Computed values

We ran PBE on epsilon-dititanium nitride (uniaxially strained by +1.5% along [100]) and found that its V/N is 12.5 Å³/atom. As measured, unstrained Ti2N (P42/mnm) has a volume of 12.37 Å³/atom (diffraction). When the tantalum tungsten sulfide TaWS4 (No. 187) (under biaxial strain of +1% in the (0001) plane) is calculated with rev-vdW-DF2, the V/N is 19.1 Å³/atom. We ran PET-OMat-S (machine-learned potential) on In2TeS (No. 166) and found that its V/N is 26.9 Å³/atom. We ran PBE on rock-salt thulium nitride and found that its V/N is 14.0 Å³/atom. Experimentally, it has a volume of 13.90 Å³/atom (diffraction). When the magnesium zinc oxide MgZn3O4 (No. 121) (under biaxial strain of -1.5% in the (100) plane) is calculated with r2SCAN, the V/N is 11.7 Å³/atom. We ran PBE on the manganese magnesium boride Mn2MgB2 (No. 65) and found that its V/N is 10.0 Å³/atom. We ran PET-OMat-S (machine-learned potential) on the calcium zinc oxide CaZnO2 (No. 156) (under biaxial strain of +2% in the (0001) plane) and found that its V/N is 12.3 Å³/atom. We ran LDA on CdIn2Se2Te2 (No. 5) (uniaxially strained by -3% along [100]) and found that its V/N is 30.0 Å³/atom. When the indium oxide In6O (No. 166) is calculated with r2SCAN, the V/N is 30.6 Å³/atom. We ran PBE on YScO3 (yttrium scandate) (No. 10) (under biaxial strain of -1% in the (001) plane) and found that its V/N is 12.5 Å³/atom. We ran PBE on the gallium aluminum phosphide GaAl2P3 (No. 156) and found that its V/N is 20.9 Å³/atom. When the indium aluminum nitride InAl3N4 (No. 8) (uniaxially strained by +3% along [010]) is calculated with PBEsol, the V/N is 11.8 Å³/atom. We ran PET-MAD-S 1.6 (machine-learned potential) on the platinum nickel silicide PtNi3Si4 (No. 26) (under biaxial strain of +1.5% in the (001) plane) and found that its V/N is 12.9 Å³/atom. When Ir2Ni2SiGe3 (No. 6) (at p = 16 GPa) is calculated with PBE, the V/N is 13.5 Å³/atom. When cubic CsSnBr3 (Pm-3m) is calculated with MACE-MPA-0 (machine-learned potential), the V/N is 40.8 Å³/atom. We ran PET-OMat-S (machine-learned potential) on zinc-blende AlP (F-43m) (-4.5% uniaxial strain along [110]) and found that its V/N is 20.4 Å³/atom.